Crystal	Symmetry	experiment	Functional	Result
LiPmCu$_{2}$As$_{2}$	P-3m1	-	a constant relaxation time in r2SCAN with spin-orbit coupling	Seebeck coefficient S at 300 K and zero doping -5 uV/K; S (n-type, 10²⁰ cm⁻³, 300 K, constant τ) -6 uV/K; Seebeck coefficient at 300 K and a hole concentration of 10²⁰ cm⁻³ in the constant relaxation time approximation -2 uV/K
hilgardite-1A (Ca$_{2}$B$_{5}$O$_{9}$Cl·H$_{2}$O)	-	-	r²SCAN	formation energy from the elements -2.58 eV atom⁻¹
RbCdBr$_{3}$ (rubidium cadmium bromide)	I4/mcm	RbCdBr3 (Pnma): formation enthalpy = -727 kJ/mol (by solution calorimetry)	r2SCAN+rVV10	formation energy from the elements -1.43 eV atom⁻¹
OsSbP	Pmn2$_{1}$	-	r2SCAN, of the electrons alone, at long wavelengths	birefringence Δn 0.402; optical index n 4.270
La$_{3}$CdO	Pm-3m	-	r²SCAN	mass per unit volume 6.89 g/cm³; decomposition energy ΔE$_{d}$ (compound minus competing phases) -41 meV atom⁻¹; cohesive energy (E$_{coh}$) 4.56 eV atom⁻¹; density of states at the Fermi level 0.67 per eV per atom
GaSiS	R-3m	-	HSE	magnetic moment per atom 0.00 μB per atom
AgAlTe$_{2}$ (silver aluminum telluride)	P-4m2	-	r²SCAN	high-frequency dielectric constant ε$_{∞}$ (r2SCAN) 7.58
LiTlO	R-3m	-	rev-vdW-DF2	mass per unit volume 8.01 g/cm³; decomposition energy ΔE$_{d}$ (compound minus competing phases) 15 meV atom⁻¹
In$_{4}$Te$_{4}$SeS	P3m1	-	r2SCAN+rVV10	DOS effective mass of electrons m$_{de}$ 1.15 m_e; minimum directional electron effective mass 0.34 m_e; electron effective mass in the heaviest direction 0.76 m_e; interband spacing to the next-higher band at the electron band edge 0.03 eV; hole DOS mass 3.84 m_e; hole effective mass in the lightest direction 1.02 m_e
RbLaCd$_{3}$Se$_{5}$	P3m1	-	DD-r2SCANH with spin-orbit coupling	calculated bandgap 2.47 eV
K$_{3}$SbTe$_{3}$	P2$_{1}$3	-	HSE	calculated direct gap E$_{g}$^dir 2.40 eV
Na$_{3}$LiBe$_{2}$F$_{8}$	C2/c	-	HSE06, on the structure from r2SCAN	high-frequency dielectric constant (HSE06) 1.82
SbN$_{2}$F$_{7}$	Cm	-	HSE	calculated direct gap E$_{g}$^dir 7.09 eV
Sr2UN3Br	P21/c	-	r²SCAN	magnetic moment per atom 0.00 μB per atom
In$_{2}$MoS$_{2}$	P-3m1	-	r2SCAN+rVV10	current spin polarization P (majority minus minority) 0.0 %; √⟨v_F²⟩ 9.13 10⁵ m/s; product of bulk resistivity and electron mean free path 23.3 10⁻¹⁶ Ω m²; product of bulk resistivity and mean free path along the most favourable axis 15.8 10⁻¹⁶ Ω m²; largest principal value of the plasma frequency tensor 5.86 eV
MgZn(OH)$_{4}$	P-3m1	-	r2SCAN+rVV10, averaged at 300 K	average hole effective mass 3.24 m_e